{"formula": "WHfO₅", "sg": "Pmn2₁", "case": "[100] axis strained uniaxially by -0.5%", "xc": "RPBE", "volume per atom [Å³/atom]": 15}
{"formula": "Al₂O₃", "sg": "R3̄", "case": "-0.8% biaxial strain parallel to (0001)", "xc": "PET-OMat-S+D3(BJ) (machine-learned potential)", "volume per atom [Å³/atom]": 9, "experiment": "unstrained Al2O3 (R-3c): volume = 8.48 Å³/atom (diffraction)"}
{"formula": "Ti₂CaBaO₆", "sg": "P4/mmm", "case": "[100] axis strained uniaxially by +0.75%", "xc": "rigid-ion Morse (force field)", "volume per atom [Å³/atom]": 12}
{"formula": "Si8Ge3C3Sn2", "sg": "P3m1", "case": "-1% uniaxial strain along [0001]", "xc": "DFT (PBE)", "volume per atom [Å³/atom]": 19}
{"formula": "CoRh₇Ru₆", "sg": "P3m1", "case": "-2% biaxial strain parallel to (0001)", "xc": "DFT (PBE)", "volume per atom [Å³/atom]": 13}
{"formula": "Pb₂Si", "sg": "Imm2", "case": "[100] axis strained uniaxially by -0.75%", "xc": "MACE-MPA-0 (machine-learned potential)", "volume per atom [Å³/atom]": 34}
{"formula": "W₆LiSe₈", "sg": "R3̄", "xc": "DFT (PBEsol)", "volume per atom [Å³/atom]": 20}
{"formula": "Ni₃Pd₂", "sg": "C2/m", "case": "spin-polarized, FM", "xc": "DFT (PBE)", "volume per atom [Å³/atom]": 13}
{"formula": "cubic PbRbI₃", "xc": "PET-OMAD-S (machine-learned potential)", "volume per atom [Å³/atom]": 48}
{"formula": "Ge₇Sn", "sg": "Cm", "xc": "DFT (r2SCAN)", "volume per atom [Å³/atom]": 24}
{"formula": "CaTaNb2O6", "sg": "Amm2", "xc": "DFT-LDA", "volume per atom [Å³/atom]": 12}
{"formula": "emplectite BiCuS₂", "case": "[100] axis strained uniaxially by +3%", "xc": "DFT (PBE)", "volume per atom [Å³/atom]": 23, "experiment": "unstrained BiCuS2 (Pnma): volume = 21.85 Å³/atom (diffraction)"}